CsBaCrO3 (Cmce)
functional: PBE+U
largest single-site spin moment (m_max): 3.000 μ_B

Cd1 Mn4 O8 (C2/m)
functional: PBE
largest single-site spin moment (m_max): 3.663 μ_B

Mn1 Se1 (R-3m)
functional: PBEsol
largest single-site spin moment (m_max): 4.082 μ_B

Cd4 Mn1 S5 (P3m1)
functional: PBEsol
largest single-site spin moment (m_max): 4.228 μ_B

Cr2 Fe1 I4 In1 O4, two-dimensional structure
functional: HSE06
remark: not the ground state
largest single-site spin moment (m_max): 3.944 μ_B

Cr1 Mo2 N5 Si2 (R3m)
functional: HSE06
remark: not the ground state
largest single-site spin moment (m_max): 2.128 μ_B

Cs1 Mo2 O8 V1 (P-3m1), sheared by +4.5% between the [11-20] and [0001] axes
functional: PBEsol+U
largest single-site spin moment (m_max): 1.468 μ_B
strain energy Es: 1.976 meV per atom
shear component of the stress tensor: 0.754 GPa

Mg1 Mn1 O3 (Pm-3m)
functional: PBE
largest single-site spin moment (m_max): 2.558 μ_B
measured: Mg1 Mn1 O3 (R-3): ordered moment = 2.527 μB (for Mn, 3 K, powder neutron diffraction)

Ba1 La1 O6 Ru1 Sr1 (R3), (0001)-plane biaxial strain: -4.5%, cell clamped out of plane
functional: AM05
largest single-site spin moment (m_max): 1.838 μ_B

rutile MoO2, rutile-type starting structure
functional: r2SCAN
largest single-site spin moment (m_max): 1.196 μ_B

Na1 O8 Ti2 V3 (Cm)
functional: PBE+U
largest single-site spin moment (m_max): 2.500 μ_B

Ag4 Cr3 Fe1 O8 (R-3m)
functional: r2SCAN
largest single-site spin moment (m_max): 4.080 μ_B